Sc_Sb in rhombohedral antimony (R-3m, no. 166) (6.25% Sc) was studied in MS-B86bl, where its density of states within about 0.4 eV of the Fermi level equals 0.221 states/eV per atom.
The (11-20) surface of Hf2CSb (R-3m) (8.5 Å film) was studied in DFT-HSE06, where its work function equals 4.15 eV.
A (110)-oriented surface of Ag4CoSc5 (P4/mmm, no. 123) (6.9 Å film) was studied in r²SCAN+rVV10, where its surface energy equals 1.50 J/m2.
Within DFT-r2SCAN, AlKS2 (C2/c, no. 15) is found to have a lattice constant a of 7.772 Å, a lattice constant b of 10.85 Å and a lattice constant c of 5.787 Å.
A two-dimensional crystal of BiSbSeTe2 (R3m, no. 160) (3 layers) was studied in PET-OMat-S+D3(BJ) (machine-learned potential), where its cleavage energy equals 0.35 J/m2.
Within DFT-PBEsol, the (001) surface of MgZrN2 (Pnma) (11.1 Å film) is found to have an ionization potential of 3.71 eV.
In the lab, bulk Bi2Te3 (R-3m) shows a smallest direct gap of 0.18 eV. Within evGW0@r²SCAN, a two-dimensional crystal of bismuth(III) telluride (R3m, no. 160) (1 layer) is found to have a theoretical smallest direct gap of 1.988 eV.
Nb_Sn (site 1 of 3) in Sn3ZrS8 (P3m1, no. 156) (1 in 9) was studied in HSE06+D3(BJ), where its theoretical gap between filled and empty levels equals 0.000 eV.
TlLuS2 (R-3m, no. 166) was studied in DD-RSH-CAM, where its theoretical widest gap near the Fermi level equals 1.966 eV and its theoretical gap between filled and empty levels equals 1.966 eV.
Within PET-OMat-S (machine-learned potential), AgRuScY (P4mm, no. 99) is found to have an elastic constant C44 of 34.17 GPa, a Poisson's ratio (Hill average) of 0.321, a longitudinal speed of sound in a polycrystal of 4.294 km/s, a transverse speed of sound in a polycrystal of 2.207 km/s and an elastic Debye temperature of 269.9 K.
In the lab, bulk Cu2SiS3 (Cc) shows a band gap of 2.56 eV (powder). Within HISS, a (100)-oriented surface of Cu2SiS3 (Imm2, no. 44) (10.9 Å film) is found to have a theoretical smallest direct gap of 2.091 eV.
A neutral Cd-on-Zr antisite in ZrCd (P4/nmm) (36-atom cell) was studied in DFT-r2SCAN, where its density of states within about 0.4 eV of the Fermi level equals 0.676 states/eV per atom.
VWZr2C4 (R3m, no. 160) was studied in DFT-PBEsol, where its density of states within about 0.2 eV of the Fermi level equals 0.399 states/eV per atom, its shear modulus (Hill average) equals 178.8 GPa, its Young's modulus (Hill average) equals 444.1 GPa, its elastic constant C11 equals 505.5 GPa, its elastic constant C12 equals 140.2 GPa and its elastic constant C13 equals 203.5 GPa.
A (100)-oriented surface of neptunium diarsenide (P4/nmm, no. 129) (5.9 Å film) was studied in DFT-r2SCAN, where its magnetic moment equals 1.00 μB/atom.
V_Bi^0 (4-fold site) in Bi3Mg4Cs (P4/mmm, no. 123) (32-atom cell) was studied in optPBE-vdW, where its theoretical widest gap near the Fermi level equals 0.394 eV and its theoretical gap between filled and empty levels equals 0.000 eV.
Within DFT-r2SCAN, the (010) surface of KTl2Br3 (Immm) (6.5 Å film) is found to have an ionization potential of 5.66 eV.
A (001) slab of Pd2Te (about 12 Å thick, with Ag for the outermost Pd) was studied in DFT (LDA), where its density of states within about 0.2 eV of the Fermi level equals 0.510 states/eV per atom.
The (10-11) surface of Ca4Ag2Ga (R-3m) (13.1 Å film) was studied in DFT-HSE06, where its theoretical band gap equals 0.00 eV.
Within DFT-HSE06, Pb_Mo in wolframite-type magnesium molybdate (1 in 4) (remark: doubtful: it includes the strain energy of another functional's geometry) is found to have a substitution energy of 8.88 eV.
Within DFT-PBEsol, V_Si^0 (site 3 of 6) in Sn2Si6C7Ge (Cm, no. 8) (32-atom cell, from the pure elements) (remark: doubtful: the cell, or its vacuum, may be too small for this result) is found to have a formation energy of 4.26 eV.
A neutral Ni vacancy (12-fold site) in HfTiNi2Si2 (Pmn21) (24-atom cell) was studied in SOGGA, where its density of states within about 0.4 eV of the Fermi level equals 0.565 states/eV per atom.
A neutral N interstitial in Ba6In2O (P21/c) (36-atom cell, from the pure elements) was studied in DFT-PBEsol, where its formation energy equals -2.02 eV.
Si substituting for Al in SrPt3Al2 (P6/mmm) (16.7% Si) was studied in DFT-PBEsol, where its density of states within about 0.4 eV of the Fermi level equals 0.301 states/eV per atom.
A (100)-oriented surface of Rh2CeGe2 (I4/mmm, no. 139) (4.1 Å film) was studied in HISS (remark: doubtful), where its magnetic moment equals 0.24 μB/atom.